Simulation summary

We ran HSE06+D3(BJ) on C4H8N10O8 (No. 2) ((001)-plane biaxial strain: -1.5%) and found that its computed electronic band gap is 3.7 eV.
We ran LDA on Ge4SSe3 (No. 6) (uniaxially strained by -1% along [010]) (remark: doubtful: it relaxed to a cell whose proportions differ from the given one's by over 8%) and found that its computed electronic band gap is 0.5 eV. In experiments on GeS0.25Se0.75 (alloy, Pnma), the band gap is 1.27 eV (nanostructure, diffuse reflectance).
We ran r2SCAN+SOC on Pt5CuSi (No. 123) (same cell size and shape as Pt5AgSi) and found that its computed electronic band gap is 0.0 eV.
When In3Ga4Sb4As3 (No. 160) ((0001)-plane biaxial strain: +1.2%) is calculated with HSE06, the computed electronic band gap is 0.0 eV.